We ran r²SCAN on NbMg3O4 (space group Cmmm, #65) and found that its average volume per atom is 10 A^3/atom.

When Li5PO (space group P4/mmm, #123) is calculated with vdW-DF3-opt2, the calculated E_g is 0.5 eV.

When Al3Au5 (space group Cmmm, #65) is calculated with r²SCAN, the formation energy is -0.2 eV atom⁻¹.

We ran optB88-vdW on PbCoC2O6 (space group R-3m) and found that its net spin moment is 0.3 Bohr magnetons per atom.

We ran GGA-PBEsol on NpOSe (space group P4/nmm, #129) (+0.8% [100] uniaxial strain) and found that its lattice constant c is 6.850 Å, its ρ_calc is 11.00 g/cm3, its mean NN distance is 2.519 Å, its smallest first-neighbour distance of selenium is 3.001 Å, its longest Se bond length in the first coordination shell is 3.224 Å and its mean lateral strain ε_lat is -0.243 %. Measurements on unstrained NpOSe (P4/nmm) find a = 3.873, c = 6.924 Å (100 K, diffraction).

We ran HSE12s+SOC on Sc3Sb2Se (space group Immm, #71) and found that its average volume per atom is 24 A^3/atom.

We ran r²SCAN on AlAgMg2Te4 (space group I-42m, #121) and found that its calculated smallest valence-to-conduction band gap at the same k-point is 2.300 eV.

We ran GGA-PBEsol on Pd8Mn (space group I4/mmm, #139) (spin polarization neglected) and found that its average volume per atom is 14 A^3/atom.

When InAg6Ba2 (space group P-3m1, #164) is calculated with HSE, the calculated E_g is 0.0 eV.

When Cu6AlSn (space group P-6m2) is calculated with HISS, the calculated E_g is 0.0 eV.

We ran GGA-PBEsol on ZnBeSeTe (space group Pmm2, #25) and found that its ε_s is 10.

We ran HSE on Al3GaMg2O8 (space group R3m, #160) (ε_biax = +1.2% in the (10-10) plane) and found that its average volume per atom is 10 A^3/atom.

We ran GGA-PBEsol on Sn2Hf6As (space group P-62m, #189) and found that its average volume per atom is 20 A^3/atom.

When Cd3MgSeTe3 (space group Cm, #8) is calculated with GGA-PBEsol, the bulk modulus K is 42 GPa.

We ran BEEF-vdW on Sc4CSeS2 (space group P-1, #2) and found that its average DOS within approximately ±0.4 eV of the Fermi level is 0.347 states/eV per atom.

When RbFr3BrCl3 (space group Amm2, #38) (in the Fr3KBrCl3 lattice) is calculated with DD-r2SCANH, the calculated smallest valence-to-conduction band gap at the same k-point is 7.226 eV and the median optical transition energy E_med is 13.67 eV.

When Al6PtNiRh4 (space group C2/m, #12) is calculated with r²SCAN, the average DOS within approximately ±0.4 eV of the Fermi level is 0.321 states/eV per atom, the Hill shear modulus is 92.85 GPa, the Young's modulus E in the Hill approximation is 241.9 GPa, the isotropic Poisson ratio (VRH) is 0.303, the polycrystalline longitudinal sound velocity is 6.160 km s⁻¹ and the transverse sound velocity v_t of the polycrystalline aggregate is 3.277 km s⁻¹.

We ran HSE06+D3(BJ) on SbS2 (space group Pa-3) and found that its calculated E_g is 0.0 eV.

When SnGeO4 (space group Cmmm, #65) is calculated with SCAN, the average volume per atom is 11 A^3/atom.

We ran r2SCAN+SOC on InCoHf2 (space group P4/mmm, #123) and found that its net spin moment is 0.3 Bohr magnetons per atom.

We ran r²SCAN on ZnCoTiSc (space group P4mm, #99) and found that its average volume per atom is 16 A^3/atom.

When C16H24Cl4CuN2 (space group C2, #5) is calculated with TPSSh, the maximum site-projected spin moment is 0.561 μB.

When BeZn3Te3S (space group R3m) is calculated with r²SCAN, the ρ_calc is 5.224 g/cm3, the mean NN distance is 2.379 Å, the lattice parameter a is 8.249 Å, the lattice constant c is 10.03 Å and the mean bond length between the Zn site and its 4 nearest neighbours is 2.566 Å.

When Ir2RuSi2 (space group P-3m1, #164) is calculated with r²SCAN, the C33 is 302.8 GPa, the C44 is 134.6 GPa, the isotropic Poisson ratio (VRH) is 0.313, the polycrystalline longitudinal sound velocity is 5.554 km s⁻¹, the transverse sound velocity v_t of the polycrystalline aggregate is 2.899 km s⁻¹ and the θ_D from the mean sound velocity is 400.8 K.

When Al6IrNiPt2 (space group P3m1, #156) is calculated with optB88-vdW, the average DOS within approximately ±0.2 eV of the Fermi level is 0.286 states/eV per atom.

We ran PET-OMat-S (machine-learned potential) on Zn3HgSe3Te (space group P3m1, #156) and found that its Hill shear modulus is 19.10 GPa, its Young's modulus E in the Hill approximation is 50.40 GPa, its C11 is 67.67 GPa, its C12 is 33.73 GPa, its C13 is 31.04 GPa and its C33 is 95.48 GPa.

When ZnLiPtPd (space group I4/mmm, #139) is calculated with HSE, the average volume per atom is 13 A^3/atom.

We ran r²SCAN on Ti3HfO8 (space group Cm, #8) (ε_biax = +1% in the (001) plane) and found that its longest O bond length in the first coordination shell is 2.119 Å and its strain perpendicular to the (001) plane is -0.934 %.

We ran LDA on rock-salt neptunium monosulfide and found that its average DOS within approximately ±0.2 eV of the Fermi level is 3.095 states/eV per atom, its mean Fermi speed is 1.064 10⁵ m/s, its spin polarization around the Fermi energy is 79.53 % and its maximum site-projected spin moment is 3.118 μB. In the lab, it shows an ordered moment of 0.9 μB (for Np).

When Fe3Co4Pt3 (space group P3m1) is calculated with r²SCAN, the average DOS within approximately ±0.2 eV of the Fermi level is 0.676 states/eV per atom, the spin polarization around the Fermi energy is -56.75 % and the maximum site-projected spin moment is 2.931 μB.

We ran MN15-L on Ba2IrO4 (space group I4/mmm) and found that its average DOS within approximately ±0.2 eV of the Fermi level is 0.498 states/eV per atom.

We ran PBE0-1/3 on CdLi4N2 (space group C2/m, #12) and found that its calculated smallest valence-to-conduction band gap at the same k-point is 3.711 eV and its median optical transition energy E_med is 6.467 eV.